## magnesium dimolybdate (space group P2/c, monoclinic)
r²SCAN+U results
B_0: 41 GPa

## ordered ZnTe0.75Se0.25 (space group P-43m, cubic)
r²SCAN+rVV10 results
B_0: 55 GPa

## RbTlO2 (space group R-3m)
G0W0 with the Bethe-Salpeter equation (from r²SCAN) results
remark: estimated for the indirect exciton, with the direct one at 2.03 eV
calculated optical gap E_opt from G_0W_0 plus the Bethe-Salpeter equation: 1.91 eV

## BaCu2SnS4 (space group P3121)
an optimally tuned hybrid with spin-orbit coupling results
calculated E_gap: 1.81 eV
experimental value: band gap 1.96 eV (powder, 295 K, diffuse reflectance)